Calculated properties

We ran mBJ on anhydrite (CaSO₄) and found that its electron effective mass m* is 2.60 mₑ.
We ran GGA-PBEsol on monoclinic Ge1 Pb1 Sb2 Se4 Te1 (Cm, #8) and found that its computed lowest direct band-gap energy E_dir is 0.331 eV.
We ran GGA-PBE on VO2 (I4/m) (spins ferromagnetic) and found that its atomic volume is 12.2 A^3/atom. In the lab, VO2 (P21/c) shows a volume of 9.84 Å³/atom (diffraction).
When hexagonal N3 Nb1 Ta2 (P6̄2m, #189) (uniaxial [0001] strain of +1%) is calculated with GGA-PBEsol, the electronic DOS in a window of about ±0.4 eV centered on the Fermi energy is 0.112 states/eV per atom, the strain-induced change in total energy is 2.094 meV per atom and the σ_uniaxial (tensile > 0) is 5.980 GPa.
We ran GFN1-xTB (tight binding) on orthorhombic Ge1 Si1 (Pmm2, #25) and found that its computed electronic band gap is 0.24 eV. Experiment gives Si0.5Ge0.5 (alloy, amorphous) an optical gap of 1.43 eV (film, hydrogenated a-Si,Ge:H, about 50 at.% Ge, magnetron sputtered, Tauc plot).
We ran GGA-PBE on cubic Co2 Hg1 Ti1 (Fm3̄m, #225) and found that its formation energy from the elements is 0.00 eV atom⁻¹.
We ran WC on B2 MnPt (Pm-3m) (remark: not the ground state) and found that its largest local magnetic moment (spin contribution) is 3.816 μ_B. When MnPt (P4/mmm) is measured, the ordered moment is 4.3 μB (for Mn, neutron diffraction).
We ran GGA-PBE on monoclinic Ge1 O7 Si1 Y2 (Pm, #6) and found that its computed electronic band gap is 4.21 eV.
When monoclinic Hf4 S1 Se5 Te2 (Pm, #6) (in the unit cell of Mo₄SSe₅Te₂) is calculated with GGA-PBE, the electronic DOS in a window of about ±0.4 eV centered on the Fermi energy is 0.587 states/eV per atom.
When zinc blende SiC is calculated with revPBE, the formation energy from the elements is -0.23 eV atom⁻¹. Experiment gives it a formation enthalpy of -65.3 kJ/mol (β, cubic, 298 K).
When rhombohedral Ge1 Mg1 O3 (R32, #155) is calculated with MACE-MPA-0+D3(BJ) (machine-learned potential), the C44 is 98.02 GPa, the Voigt-Reuss-Hill Poisson ratio ν_VRH is 0.261, the longitudinal sound velocity vl (polycrystalline) is 7.872 km/s, the isotropic aggregate VS is 4.480 km/s and the Debye characteristic temperature from elastic data is 692.8 K. Experimentally, Ge1 Mg1 O3 (ilmenite structure, R-3) has a longitudinal speed of sound of 7.97 km/s (polycrystal) and a transverse speed of sound of 4.21 km/s (polycrystal).
We ran GGA-PBE on monoclinic Hf1 O7 Si1 Y2 (Cm, #8) (uniaxial [001] strain of +0.5%) and found that its electron effective mass m* is 0.49 mₑ.
We ran MACE-MPA-0 (machine-learned potential) on Pb2CuTlO5 (P4/mmm) and found that its formation energy from the elements is -0.87 eV atom⁻¹.
We ran HSE06@PBE on MgZnO2 (P3m1) (-2% uniaxial strain along [0001]) and found that its computed lowest direct band-gap energy E_dir is 3.627 eV. Measurements on MgZnO2 (alloy, P63mc) find a band gap of 4.5 eV (film).
We ran PET-MAD-S 1.6 (machine-learned potential) on tetragonal Co2 O6 Sr1 Zr1 (P4/mmm, #123) and found that its atomic volume is 10.1 A^3/atom.
We ran GGA-PBE on orthorhombic Cs2 Se5 (P2₁2₁2₁, #19) and found that its a is 7.165 angstrom, its unit cell dimension b is 7.427 angstrom, its lattice constant c is 21.13 angstrom, its crystallographic density Dx is 3.903 g cm⁻³ and its average nearest-neighbour interatomic distance is 2.744 angstrom.
When tetragonal Ba2 Nb1 O6 Sn1 (P4/mmm, #123) ((001) in-plane biaxial strain of -0.75%) is calculated with MACE-MPA-0 (machine-learned potential), the atomic volume is 14.6 A^3/atom.
When CoPt (Pm-3m) is calculated with WC, the electronic DOS in a window of about ±0.2 eV centered on the Fermi energy is 1.699 states/eV per atom, the degree of spin polarisation around EF is -79.54 % and the largest local magnetic moment (spin contribution) is 1.888 μ_B. When CoPt (CuAuI type, P4/mmm) is measured, the ordered moment is 1.6 μB (for Co, ordered).
We ran GGA-PBE on hexagonal C2 Si1 W1 (P6₃mc, #186) ((0001) in-plane biaxial strain of -2%) and found that its computed electronic band gap is 0.00 eV.
When cubic Ni1 Ru1 Si1 (F4̄3m, #216) is calculated with GGA-PBE, the atomic volume is 14.0 A^3/atom.
When hexagonal B4 Co11 Lu3 (P6/mmm, #191) is calculated with GGA-PBE, the magnetic moment is 0.38 μB/atom.
We ran CHGNet 0.3.0 (machine-learned potential) on ZrMoP (P-62m) (+1.6% biaxial strain in the (0001) plane) and found that its strain-induced change in total energy is 4.667 meV per atom and its average of the two in-plane principal stresses (tension taken as positive) is 2.781 GPa.
When In3Ga4As7 (R3m) is calculated with GGA-PBE (remark: doubtful: it includes the strain energy of another functional's geometry), the formation energy from the elements is -0.26 eV atom⁻¹.
When TiSiC2 (P3m1) (-2% biaxial strain in the (0001) plane) is calculated with DFT-LDA, the strain-induced change in total energy is 8.866 meV per atom and the average of the two in-plane principal stresses (tension taken as positive) is -6.248 GPa.